{"compound": "monoclinic B9O13Cl", "space_group": "P2_1", "method": "r2SCAN+rVV10", "mean atomic volume [Å³/atom]": 9.4}
{"compound": "tetragonal PuMn2BaO6", "space_group": "P4/mmm", "method": "r2SCAN+U", "ΔH_f [eV/atom]": -2.71}
{"compound": "hexagonal CeBr3", "space_group": "P6_3/m", "method": "r²SCAN", "K_0 [GPa]": 30}
{"compound": "YFe4Sb2", "space_group": "P42/mnm", "method": "r²SCAN", "maximum local moment m_max [μ_B]": 2.78, "magnetization [T]": 0.99, "magnitude of the spin polarisation P at the Fermi energy [%]": 64, "ferromagnetic stabilization energy relative to the lowest competing magnetic order [meV per magnetic atom]": 15.6}
{"compound": "orthorhombic LuCs2O2F", "space_group": "Cmcm", "method": "HSEsol", "theoretical E_g (direct) [eV]": 4.10, "ρ_calc [g cm⁻³]": 6.22, "energy above the convex hull of competing phases [meV atom⁻¹]": 99}
{"compound": "hexagonal Au3Mn", "space_group": "P6_3/mmc", "method": "r²SCAN", "mean atomic volume [Å³/atom]": 17.0}
{"compound": "orthorhombic Sc3BiO4Cl4", "space_group": "Cmm2", "method": "r2SCAN+rVV10", "ΔH_f [eV/atom]": -2.79}
{"compound": "orthorhombic MgSrSi", "space_group": "Pnma", "method": "LAK", "theoretical band gap E_g [eV]": 0.35}
{"compound": "Ti2WIn", "space_group": "Fm-3m", "method": "r²SCAN", "K_0 [GPa]": 159}
{"compound": "monoclinic NbLu2LiO6", "space_group": "P2_1/c", "method": "HSE06", "theoretical E_g (direct) [eV]": 5.23}
{"compound": "beta-NiO2H2", "method": "PBE", "maximum local moment m_max [μ_B]": 1.57, "magnetization [T]": 0.00, "ferromagnetic stabilization energy relative to the lowest competing magnetic order [meV per magnetic atom]": -14, "lab value": "ordered moment = 2 μB (beta, brucite type, powder, for Ni, neutron diffraction)"}
{"compound": "orthorhombic UOF2", "space_group": "Cmcm", "method": "r²SCAN", "remark": "the magnetic order is undecided", "net magnetization [μB per atom]": 0.50}
{"compound": "monoclinic Lu2TeO6", "space_group": "P2/c", "method": "r²SCAN", "ΔH_f [eV/atom]": -2.73}
{"compound": "rhombohedral EuMgC2O6", "space_group": "R32", "method": "r²SCAN", "mean atomic volume [Å³/atom]": 11.5}
{"compound": "trigonal Gd2GeI2", "space_group": "P-3m1", "method": "r2SCAN+rVV10", "ρ_calc [g cm⁻³]": 6.38, "energy above the convex hull of competing phases [meV atom⁻¹]": -45, "cohesive energy [eV/atom]": 4.50}
{"compound": "rhombohedral Co2La", "space_group": "R-3m", "method": "PBE", "net magnetization [μB per atom]": 0.00}
{"compound": "monoclinic Ni5Li11O16", "space_group": "Cm", "method": "r2SCAN+U", "ρ_calc [g cm⁻³]": 4.07, "energy above the convex hull of competing phases [meV atom⁻¹]": 73}
{"compound": "monoclinic TiCa2O4", "space_group": "P2_1/c", "method": "r2SCANh", "ΔH_f [eV/atom]": -3.35}
{"compound": "tetragonal PdIrFe2", "space_group": "I4/mmm", "method": "r²SCAN", "maximum local moment m_max [μ_B]": 3.36, "magnetization [T]": 0.00, "magnitude of the spin polarisation P at the Fermi energy [%]": 0.0, "ferromagnetic stabilization energy relative to the lowest competing magnetic order [meV per magnetic atom]": -125}
{"compound": "cubic Fe4MnCoO8", "space_group": "F-43m", "method": "r2SCAN+U", "maximum local moment m_max [μ_B]": 3.99, "magnetization [T]": 0.91, "ferromagnetic stabilization energy relative to the lowest competing magnetic order [meV per magnetic atom]": -136, "lab value": "Co0.5Mn0.5Fe2O4 (Fd-3m): saturation moment per atom = 0.53 μB (nanostructure, 4.2 K, VSM to 12 T)"}
{"compound": "orthorhombic Al2NiLaH", "space_group": "Cmcm", "system": "no spin", "method": "r²SCAN", "ΔH_f [eV/atom]": -0.56}
{"compound": "orthorhombic HfCu2K2S4", "space_group": "C222", "method": "r2SCAN+rVV10", "ΔH_f [eV/atom]": -1.23}
{"compound": "trigonal LiRbSiF6", "space_group": "P-31c", "method": "r²SCAN", "net magnetization [μB per atom]": 0.00}
{"compound": "rhombohedral Be3Mn2Si", "space_group": "R-3m", "method": "r²SCAN", "ΔH_f [eV/atom]": -0.26}
{"compound": "orthorhombic Tl3Pt4Rb3", "space_group": "Cmmm", "method": "r²SCAN", "ΔH_f [eV/atom]": -0.17}
{"compound": "tetragonal Pd12Te5", "space_group": "I4/m", "method": "r²SCAN", "ρ_calc [g cm⁻³]": 10.38, "energy above the convex hull of competing phases [meV atom⁻¹]": 22, "cohesive energy [eV/atom]": 3.84, "DOS(E_F) [per eV per atom]": 0.49}
{"compound": "K2Ag4S3", "space_group": "C2/m", "method": "r²SCAN", "ΔH_f [eV/atom]": -0.61}
{"compound": "Ni2Ga", "space_group": "P63/mmc", "method": "the RPA on formation and cohesion (on PBEsol's orbitals)", "ΔE_f^RPA [eV/atom]": -0.32}
{"compound": "orthorhombic CdP2O6", "space_group": "Pbca", "method": "r2SCAN+rVV10", "ΔH_f [eV/atom]": -2.21}
{"compound": "fcc CrH2", "method": "PBE", "net magnetization [μB per atom]": 0.00}
{"compound": "monoclinic TiZnGd2O6", "space_group": "P2_1/c", "method": "r²SCAN", "ρ_calc [g cm⁻³]": 7.47, "energy above the convex hull of competing phases [meV atom⁻¹]": 18, "cohesive energy [eV/atom]": 6.37}
{"compound": "RaMn(CO3)F2", "space_group": "P63/m", "method": "r²SCAN", "mean atomic volume [Å³/atom]": 13.5}